DFT results

With r2SCAN+rVV10, we obtain for ScTiO [P4/nmm] a volume of 13.1 Å³ per atom.
With DFT-HSE06, we obtain for Zr<sub>2</sub>ZnAgIn<sub>2</sub> [P-6m2] a volume of 20.1 Å³ per atom.
Calculations on Ge<sub>5</sub>C<sub>3</sub> [Cm] with DFT-PBEsol yield a volume of 14.3 Å³ per atom.
Calculations on ditantalum silicide (Ta<sub>2</sub>Si) [I4/mcm] with optB88-vdW yield a volume of 16.2 Å³ per atom.
Calculations on Ga<sub>4</sub>Te<sub>3</sub>Se [P3m1] with DFT (LDA) yield a volume of 27.4 Å³ per atom.
Calculations on Al<sub>2</sub>GaB<sub>2</sub>P<sub>5</sub> [Cm] (uniaxial strain ε = +3% along [010]) with DFT (LDA) yield a volume of 16.4 Å³ per atom.
With DFT (LDA), we obtain for CaZn<sub>2</sub>As<sub>2</sub> [P-3m1] a volume of 19.6 Å³ per atom. As measured, it has a volume of 21.03 Å³/atom (diffraction).
With r2SCAN+D3(BJ), we obtain for Ca<sub>4</sub>AlAs [P4/mmm] a volume of 31.5 Å³ per atom.